Calculated properties

With PBEsol, we obtain for K₂TaNbO₆ [Imm2] (-1% equibiaxial strain in (010)) a volume of 12.5 Å³/atom.
With PBEsol, we obtain for SrGaAlTe₄ [P4/nbm] a hole mass (harmonic mean over directions) of 0.269 m_e, a shear modulus (Hill average) of 16.76 GPa, a Young's modulus (Hill average) of 41.83 GPa, an elastic constant C11 of 41.23 GPa and an elastic constant C12 of 19.26 GPa.
With PET-OMat-S (machine-learned potential), we obtain for CdZn₂Te₃ [P31m] a formation energy of -0.46 eV/atom.
With r²SCAN, we obtain for La₂MnZnN [P4/mmm] a formation energy of -0.75 eV/atom.
Experiment gives Ba2Fe2OS2F2 (I4/mmm) a volume of 18.03 Å³/atom (diffraction). Calculations on Ba₂Fe₂OS₂F₂ [I4/mmm] with r²SCAN yield a volume of 18.0 Å³/atom.
Calculations on CaCdSn₂P₄ [I4̄] with r2SCAN+D3(BJ)-ATM yield a volume of 26.9 Å³/atom.
Calculations on CsRbLi2Se2 [P4mm] with SG4 yield a volume of 27.2 Å³/atom.
Calculations on As2SSe2 [R-3m] (-2.25% biaxial strain in the (0001) plane, other dimensions held) with PBE0-1/3 yield a calculated smallest direct gap of 1.645 eV.